Formula	Symmetry	Method	Volume per atom [Å³/atom]	experiment
rhombohedral CeIr3	R-3m	PBEsol	17	volume 17.65 Å³/atom (diffraction)
monoclinic ordered Si0.5Ge0.5	Pm	GFN1-xTB (tight binding)	23	-
triclinic Si6C4SnGe	P1	LDA	13	-
zincblende GeC	F-43m	CHGNet 0.3.0 (machine-learned potential)	12	-
monoclinic MgCdZn2Se2S2	Cm	PET-OMat-S (machine-learned potential)	24	-
rhombohedral ScAl3O6	R3	rigid-ion Morse (force field)	9	-
cubic MoCoSi	F-43m	MACE-MPA-0 (machine-learned potential)	14	-
hexagonal ordered TiSi0.5Ge0.5	P-6m2	PBEsol	17	-